Computed values

When α-quartz SiO2 [P3221] (-0.5% biaxial strain in the (0001) plane) is calculated with Tersoff (force field), the cell volume per atom is 13.7 Å³/atom. Experiment gives unstrained SiO2 (P3121) a volume of 12.58 Å³/atom (diffraction).

We ran PET-OMat-S (machine-learned potential) on Pb$_{2}$SbNbTe$_{6}$ [#164] and found that its cell volume per atom is 36.3 Å³/atom.

When Sn$_{3}$Ge$_{3}$N$_{8}$ [#6] (+3% isotropic strain within the (001) plane) is calculated with PET-MAD-S 1.6 (machine-learned potential), the cell volume per atom is 14.9 Å³/atom.

We ran PBE+U on mercury gallium aluminum oxide (Hg$_{2}$GaAlO$_{4}$) [#164] and found that its cell volume per atom is 13.2 Å³/atom.

We ran GFN1-xTB (tight binding) on Bi3SbTe6 [R3m] (-0.5% biaxial strain in the (001) plane) and found that its cell volume per atom is 30.1 Å³/atom.

We ran LAK on scandium indium nitride (ScInN$_{2}$) [#166] and found that its cell volume per atom is 12.3 Å³/atom.

When Sr3Fe2O5 [Immm] (-0.5% biaxial strain in the (001) plane) is calculated with MACE-MPA-0 (machine-learned potential), the cell volume per atom is 15.1 Å³/atom.

We ran PET-OMat-S (machine-learned potential) on ruthenium nickel silicide (RuNiSi$_{4}$) [#166] (under 1.5 GPa) and found that its cell volume per atom is 14.2 Å³/atom.

When GaB$_{3}$N$_{2}$As$_{2}$ [#25] (under 2 GPa) is calculated with rVV10, the cell volume per atom is 13.9 Å³/atom.

We ran MACE-MPA-0 (machine-learned potential) on intermetallic Y$_{2}$CoAgBi$_{2}$ [#160] and found that its cell volume per atom is 24.8 Å³/atom.

We ran LDA on zinc blende BP and found that its cell volume per atom is 11.3 Å³/atom. As measured, it has a volume of 11.77 Å³/atom (diffraction).

When Pb$_{2}$SSe [#123] (under 4 GPa) is calculated with PBEsol, the cell volume per atom is 25.5 Å³/atom.

When Sn$_{2}$SeTe$_{3}$ [#156] is calculated with rVV10, the cell volume per atom is 31.4 Å³/atom.

When orthorhombic MgSiN$_{2}$ (+3% isotropic strain within the (010) plane) is calculated with PBEsol, the cell volume per atom is 11.0 Å³/atom.

When cesium sodium lead bromide (CsNaPb$_{2}$Br$_{6}$) [#123] is calculated with PET-OMAD-S (machine-learned potential), the cell volume per atom is 40.1 Å³/atom.

When CuAu-ordered Ga2AsSb [P-4m2] is calculated with TPSS, the cell volume per atom is 26.3 Å³/atom.

When indium gallium antimonide (InGaSb$_{2}$) [#31] is calculated with CHGNet 0.3.0 (machine-learned potential), the cell volume per atom is 33.2 Å³/atom.

We ran PBEsol on hexagonal NiS (uniaxial [1$\bar{1}$00] strain of +2%) and found that its cell volume per atom is 12.8 Å³/atom. Measurements on unstrained NiS (P63/mmc) find a volume of 13.60 Å³/atom (diffraction).

When iron gallium nitride (Fe$_{2}$GaN$_{3}$) [#44] (-1.2% isotropic strain within the (100) plane) is calculated with PBEsol, the cell volume per atom is 9.9 Å³/atom.

When potassium palladium lead oxide (K$_{2}$PdPbO$_{4}$) [#119] is calculated with PBE, the cell volume per atom is 15.9 Å³/atom.

When intermetallic TaNiAl$_{2}$ [#139] is calculated with PET-OMAD-S (machine-learned potential) (remark: doubtful: it relaxed to a cell whose proportions differ from the given one's by over 8%), the cell volume per atom is 14.7 Å³/atom.

We ran rev-vdW-DF2 on TiSi$_{2}$C$_{2}$Sn [#156] and found that its cell volume per atom is 14.4 Å³/atom.

We ran Stillinger-Weber (force field) on Cd$_{3}$Hg$_{2}$S$_{4}$Se [#160] and found that its cell volume per atom is 25.5 Å³/atom.

We ran PBEsol on hafnium selenide (HfSe) [#187] and found that its cell volume per atom is 18.8 Å³/atom.

When fcc Pd is calculated with r2SCAN, the cell volume per atom is 15.0 Å³/atom. Experimentally, it has a volume of 14.75 Å³/atom (diffraction).

When rock salt PbTe is calculated with LDA, the cell volume per atom is 32.6 Å³/atom. Experimentally, PbTe (Fm-3m) has a volume of 33.73 Å³/atom (diffraction).

When hcp Cu is calculated with CHGNet 0.3.0 (machine-learned potential), the cell volume per atom is 11.8 Å³/atom. In experiments on Cu (Fm-3m), the volume is 11.81 Å³/atom (diffraction).

When intermetallic MnFe$_{2}$Ni$_{3}$ [#123] (-1% isotropic strain within the (001) plane) is calculated with LDA, the cell volume per atom is 10.1 Å³/atom.

When D03 Fe$_{3}$Ga [#225] is calculated with PBEsol, the cell volume per atom is 11.4 Å³/atom. As measured, Fe3Ga (Pm-3m) has a volume of 12.45 Å³/atom (diffraction).

We ran GFN1-xTB (tight binding) on In2PAs [Pmm2] (+3% biaxial strain in the (001) plane) and found that its cell volume per atom is 27.8 Å³/atom.

When tetradymite-type Sb$_{2}$SeTe$_{2}$ (uniaxial [0001] strain of +3.6%) is calculated with LDA, the cell volume per atom is 30.1 Å³/atom. Measurements on unstrained Sb2SeTe2 (R-3m) find a volume of 30.32 Å³/atom (302 K, diffraction).

We ran SevenNet-0 (machine-learned potential) on hafnium zirconium titanium nitride (HfZr$_{2}$Ti$_{2}$N$_{5}$) [#139] (-2.4% isotropic strain within the (110) plane) and found that its cell volume per atom is 10.8 Å³/atom.